First-principles data

| Crystal | Symmetry | Case | Functional | Remark | Result | experiment |
|---|---|---|---|---|---|---|
| RuNiGeSi | Pmn2₁ | - | r2SCAN meta-GGA | - | mean atomic volume 13.4 Å³ per atom | - |
| CuBi₂LaSe₅ | P3m1 | - | PBE+D3(BJ) | - | cell parameter a 4.196 Å; c lattice constant 15.84 Å | - |
| CaYAsS | P4/mmm | (1 1 0) surface plane, 11.4-Å-thick slab | revPBE | - | theoretical lowest direct band-gap energy E_dir 0.342 eV | - |
| AuGa | Pnma | (0 0 1) surface plane, 9.4-Å-thick slab | r2SCAN meta-GGA | - | E_surf 0.95 J m-2 | - |
| InGa₂Al₂P₅ | R3m | - | PET-OMat-S+D3(BJ) (machine-learned potential) | - | mean atomic volume 21.2 Å³ per atom | - |
| PbF₂ | P4₁2₁2 | (0 0 1) surface plane, 8.0-Å-thick slab | DFT (PBEsol) | - | E_surf 0.29 J m-2 | - |
| B2 NiAl | Pm3̄m | (1 1 0) surface plane, 6.1-Å-thick slab | PW91 | doubtful: it includes the strain energy of another functional's geometry | E_surf 1.49 J m-2 | - |
| SnBiSbTe4 | R3m | sheet, 2 layers | rev-vdW-DF2 | doubtful | valence band maximum below the vacuum level 5.03 eV | - |
| TaC | I4/mmm | neutral Ta vacancy, under -1.6% of biaxial strain in the (001) plane, 32-atom cell, C-rich | rSCAN | doubtful: it includes the strain energy of another functional's geometry | E_form 2.45 eV | - |
| rock-salt SrTe | Fm3̄m | (1 1 0) surface plane, 7.0-Å-thick slab | vdW-DF | - | theoretical VBM–CBM gap 1.02 eV | bulk SrTe (Fm-3m): smallest direct gap 3.6 eV (optical spectroscopy) |
| ScHfCo₂ | Fm3̄m | - | BLYP | - | electronic DOS in a window of about ±0.2 eV centered on the Fermi energy 0.563 states/eV per atom; mean magnitude of the group velocity on the Fermi surface 4.326 10⁵ m/s; spin polarization near EF 23.38 %; maximum spin magnetic moment on a single atom 0.661 μB | - |
| epsilon-InSe | P-6m2 | sheet, 1 layer | HSE06@PBE | - | theoretical VBM–CBM gap 2.33 eV | InSe (P-6m2): optical gap 2.84 eV (film, 1 layer, 300 K, photoluminescence) |
| CoPd | R-3m | (11-20) surface, 7.9 Å film | DFT (PBEsol) | - | ⟨dNN⟩ 2.474 Å; slab thickness between the outermost nuclei 6.714 Å; shortest interatomic distance d_min 2.357 Å | - |
| ZrTiH₄ | C2/m | tungsten-for-zirconium substitution, 1/4 substitution | vdW-DF-C09 | - | electronic DOS in a window of about ±0.4 eV centered on the Fermi energy 0.433 states/eV per atom | - |
| NbN | I4₁md | (1 1 0) surface plane, 17.5-Å-thick slab | DFT (PBEsol) | doubtful: it includes the strain energy of another functional's geometry | E_surf 3.10 J m-2 | - |
| Ti₃IrSi₄ | Pm | germanium-for-silicon substitution (site 2 of 4), 25% Ge substitution | DFT (PBEsol) | doubtful: the average over energy may be far from the value at the Fermi level itself, and can even change the other way | electronic DOS in a window of about ±0.4 eV centered on the Fermi energy 0.556 states/eV per atom | - |
| Ni₃Sn₂Sb₂ | C2/m | (0 0 1) surface plane, 15.1-Å-thick slab | DFT-LDA | - | ⟨dNN⟩ 2.508 Å; slab thickness between the outermost nuclei 13.26 Å; shortest interatomic distance d_min 2.394 Å | - |
| Rb₂PtC₂ | P3̄m1 | - | HSE06@PBE | - | theoretical VBM–CBM gap 1.88 eV | - |
| Cs₂GeI₆ | Fm3̄m | (1 1 1) surface plane, 6.5-Å-thick slab | DFT (PBE) | doubtful: it includes the strain energy of another functional's geometry | E_surf 0.03 J m-2 | - |
| Al3Ga3As4Sb2 | Cm | - | DFT (PBE) | - | harmonic mean of the directional hole effective masses 0.106 m0; polycrystalline shear modulus in the Voigt-Reuss-Hill approximation 35.78 GPa; E_VRH 88.88 GPa; maximum zone-centre phonon frequency ω_max of the modelled cell 335.6 cm^-1; mixing energy relative to Al₃As₂Sb and Ga₃As₂Sb in the Imm2 structure 3.449 meV atom⁻¹; isotropic Poisson ratio (VRH) 0.242 | - |
| rhombohedral KNbO₃ | R3m | neutral niobium vacancy, 35-atom host supercell | r2SCAN meta-GGA | - | total magnetization of the cell 5 μB; maximum spin magnetic moment on a single atom 0.750 μB | - |
| 1T-TaS₂ | - | 2D form, 3 layers thick | rev-vdW-DF2 | - | WF 5.31 eV | TaS2 (P-3m1): work function 5.2 eV |
| ZrMoTe₄ | P2₁/m | neutral zirconium vacancy, 24-atom supercell, referenced to the pure elements | DFT-LDA | doubtful: it includes the strain energy of another functional's geometry | E_form 4.52 eV | - |
| Mg₂AsI | R3m | neutral arsenic vacancy, 28-atom host supercell | HSEsol | doubtful | total magnetization of the cell 1 μB | - |